First-principles data

r2SCAN run on Ga4Al2AsSb5 (C2, no. 5) finished: volume = 27.9 A^3/atom
PET-OMat-S (machine-learned potential) run on Cd2ZnS2Te (P3m1, no. 156), uniaxial [1-100] strain of +1.5% finished: volume = 27.4 A^3/atom
CHGNet 0.3.0 (machine-learned potential) run on SrCuO2 (Cmcm), -2.4% uniaxial strain along [001] finished: volume = 14.5 A^3/atom
PBEsol run on Ru2IrCo3Ni2 (Pmmm), +0.75% biaxial strain in the (001) plane finished: volume = 11.7 A^3/atom
BEEF-vdW run on tetragonal PdS, uniaxial [100] strain of +1.2% finished: volume = 18.1 A^3/atom [experiment: unstrained PdS (P42/m): volume 17.08 Å³/atom (diffraction)]
EAM (force field) run on A15 Mo3Al (Pm-3n, no. 223), under biaxial strain of +0.75% in the (111) plane finished: volume = 16.6 A^3/atom
r2SCAN+rVV10 run on Co3GeO4 (I-42m, no. 121) finished: volume = 11.4 A^3/atom
SevenNet-l3i5+D3(BJ) (machine-learned potential) run on C11H7N (P2_1, no. 4), pressure: 6 GPa finished: volume = 7.4 A^3/atom [experiment: C11H7N (P21) at ambient pressure: volume 10.20 Å³/atom (100 K, diffraction)]
r2SCAN run on AgHg2GaTe4 (I-42m, no. 121), under biaxial strain of -2.25% in the (001) plane finished: volume = 32.5 A^3/atom
SOGGA run on Mo2Ni (I4/mcm, no. 140), under biaxial strain of +0.8% in the (001) plane finished: volume = 13.7 A^3/atom
r2SCAN run on Rb2Cu2TiS4 (P4_2/mcm, no. 132), under biaxial strain of -0.5% in the (001) plane finished: volume = 22.9 A^3/atom [experiment: unstrained Rb2Cu2TiS4 (P42/mcm): volume 22.95 Å³/atom (153 K, diffraction)]
r2SCAN run on Fr2NiF6 (Fm-3m, no. 225), under biaxial strain of +1.5% in the (001) plane finished: volume = 21.0 A^3/atom